First-principles data

Crystal	Symmetry	Method	Remark	Result	measured
Ti3TaIn2	Cmmm	r²SCAN+rVV10	the magnetic order is undecided	total magnetic moment per atom 0.00 μB/atom	-
SnTi₂(10-11) slab	P-62m	r²SCAN	-	surface energy γ 1.35 J/m²	-
Ta₂AgTe₄	C2/m	r²SCAN+rVV10	-	formation energy from the elements -0.32 eV/atom	-
WTaAgO₆	Ima2	r²SCAN	-	D_calc 6.79 g/cm³; decomposition energy ΔEd (compound minus competing phases) 39 meV/atom; cohesive energy Ec 6.22 eV/atom	-
GaMg₂CuS₄	I-42m	DD-r²SCANH with spin-orbit coupling	-	calculated band gap 3.49 eV	-
YTOS (Y₂Ti₂O₅S₂)	I4/mmm	HSE	-	calculated band gap 1.97 eV	band gap = 1.9 eV (Ruddlesden-Popper type layered perovskite, tetragonal, powder, UV-vis diffuse reflectance spectroscopy)
CdBa₂Se₃	Pnma	r²SCAN	-	high-frequency dielectric constant ε∞ (r2SCAN) 5.61	-
LiIrO4	P21/c	r²SCAN	-	shear modulus 58 GPa; E-modulus 143 GPa	-